- RbKAg2Se2 [P-3m1, trigonal]: PBEsol lowest q = 0 optical phonon frequency ν_opt (minus sign if imaginary) 41.99 1/cm
- CoC2N2SeS [Cm, monoclinic]: rVV10 magnetic moment per atom 0.1 Bohr magnetons per atom
- TiNbV4 [F-43m]: r2SCAN electronic density of states near the Fermi level (within about 0.2 eV) 1.911 states/eV per atom
- ZnGa [R-3m]: r2SCAN resistivity–mean free path product in the basal plane 6.175 10⁻¹⁶ Ω m², ρ0 × λ (∥ c) 11.18 10⁻¹⁶ Ω m²
- InCuSb2 [Cmmm, orthorhombic]: PET-OMAD-S (machine-learned potential) (remark: without LO-TO splitting) maximum zone-center phonon frequency (no LO-TO splitting) 213 1/cm
- Al8P5Sb3 [Pm]: PET-OMAD-S (machine-learned potential) bulk elastic modulus 68 GPa
- LaFClI [R3m, rhombohedral], +1.5% (0001) biaxial strain: r²SCAN+D3(BJ) E_strained − E_unstrained 4.718 meV per atom, direction-averaged in-plane stress σip (positive for tension) 1.776 GPa
- lead zirconium oxide (PbZrO3) [Cm, monoclinic]: MS0 mean atomic volume 15 Å³ per atom; vs experiment: PbZrO3 (Pbam): volume 14.27 Å³/atom (100 K, diffraction)
- MgAg2SnS4 [P-42m, tetragonal]: PBEsol electron effective mass 0.12 m_0
- La4N2O3 [C2/m, monoclinic]: PBEsol mean atomic volume 19 Å³ per atom
- hafnium germanate (HfGeO4) [Pmmm, orthorhombic]: PBEsol (remark: without LO-TO splitting) maximum zone-center phonon frequency (no LO-TO splitting) 885 1/cm
- MoIrPt [I4mm, tetragonal]: PBEsol directionally averaged resistivity–mean free path product 7.048 10⁻¹⁶ Ω m², resistivity–mean free path product in the basal plane 5.302 10⁻¹⁶ Ω m², ρ0 × λ (∥ c) 20.67 10⁻¹⁶ Ω m², νH 0.287, longitudinal sound velocity vl (polycrystalline) 5.305 km s⁻¹, transverse sound velocity vt of the polycrystalline aggregate 2.901 km s⁻¹
- ZnN6 [P2_1/c, monoclinic], +1% (001) biaxial strain: rVV10 (remark: without LO-TO splitting) maximum zone-center phonon frequency (no LO-TO splitting) 2174 1/cm
- Ir4Cu3 [R3], at 20 GPa: HSE06 lowest q = 0 optical phonon frequency ν_opt (minus sign if imaginary) 116.3 1/cm
- Zr2GeN [P6_3/mmc, hexagonal]: TM formation energy from the elements -1.3 eV per atom
- Ca2HfZrGe2O10 [P-1]: HSE06 (remark: doubtful: the cells may differ in a second way, such as a distortion that only some of them made, so their differences needn't come from the stated change) computed VBM–CBM gap 5.7 eV
- Mg3Si2 [P4/mbm, tetragonal]: PBEsol lowest q = 0 optical phonon frequency ν_opt (minus sign if imaginary) 138.6 1/cm, ρph(300 K) in the ab plane 15.91 micro-ohm cm, 300 K lattice-scattering resistivity along c 7.143 micro-ohm cm, electron-phonon coupling strength λ 0.333, mean free path of electrons at 300 K 13.73 nm
- TiTa2W5 [I4/mmm, tetragonal]: EAM (force field) shear modulus (VRH average) 114.1 GPa, Hill-averaged Young's modulus 296.0 GPa, stiffness matrix element C11 373.5 GPa, stiffness matrix element C12 178.6 GPa, stiffness matrix element C13 181.5 GPa, stiffness matrix element C33 359.2 GPa
- Ba2AuAs [Fm-3m, cubic]: HSE06 (remark: doubtful: it includes the strain energy of another functional's geometry) formation energy from the elements -1.0 eV per atom
- chalcopyrite zinc germanium diarsenide [I-42d, tetragonal]: PET-OMAD-S (machine-learned potential) lowest q = 0 optical phonon frequency ν_opt (minus sign if imaginary) 66.91 1/cm
- Mg2ZnCo2O5 [Imm2, orthorhombic]: HSE06 largest single-site spin moment (m_max) 2.591 μ_B
- RbLi2AsBr6 [R-3]: optB88-vdW (remark: doubtful) electron effective mass 1.86 m_0
- La2HfZrN2O4 [C2, monoclinic]: r²SCAN+D3(BJ) lowest q = 0 optical phonon frequency ν_opt (minus sign if imaginary) 90.51 1/cm, ε∞ (isotropic average) 5.914, polarization-averaged long-wavelength refractive index 2.432
- tetragonal barium dioxide [I4/mmm, tetragonal], +2.4% shear deformation between [001] and [110]: r2SCAN lowest q = 0 optical phonon frequency ν_opt (minus sign if imaginary) 168.5 1/cm, ε∞ (isotropic average) 3.359, polarization-averaged long-wavelength refractive index 1.833; vs experiment: unstrained BaO2 (I4/mmm): refractive index 1.775 (at 589 nm, middle principal value)
- Heusler YCu2In: BLYP mean atomic volume 19 Å³ per atom; vs experiment: volume 17.98 Å³/atom (diffraction)
- monoclinic zinc tungsten oxide: HISS lowest q = 0 optical phonon frequency ν_opt (minus sign if imaginary) 91.17 1/cm
- BaSrCaB2O6 [Cm, monoclinic]: r2SCAN theoretical density 4.366 g cm⁻³, average nearest-neighbor distance ⟨dNN⟩ 1.704 Å, cell parameter a 9.508 Å, lattice parameter b 5.364 Å, unit cell dimension c 6.559 Å, angle β between the conventional lattice vectors a and c 119.5 °
- GaAl2PAs2 [P3m1, trigonal], +1.2% (0001) biaxial strain: PBEsol E_strained − E_unstrained 3.126 meV per atom, direction-averaged in-plane stress σip (positive for tension) 1.960 GPa
- 2H-carborundum [P6_3mc, hexagonal], ε_[0001] = -4.5%, uniaxial: AM05 computed VBM–CBM gap 2.0 eV; vs experiment: unstrained SiC (2H, P63mc): band gap 3.2 eV
- wolframite-type magnesium tungsten oxide, +1% (001) biaxial strain: HSE06+BSE electron–hole binding energy of the lowest direct excitonic state 1.056 eV, lowest dipole-allowed exciton energy 4.090 eV, BSE refractive index at 589 nm 2.183; vs experiment: unstrained MgWO4 (P2/c): refractive index 2.016 (at 1064 nm, middle principal value, prisms)
- Ta2WMoN4 [Amm2, orthorhombic]: HSE06 computed VBM–CBM gap 0.0 eV
- Ti3Pd5 [P4/mmm, tetragonal], +1.5% (001) biaxial strain: MACE-MPA-0 (machine-learned potential) lowest q = 0 optical phonon frequency ν_opt (minus sign if imaginary) 57.47 1/cm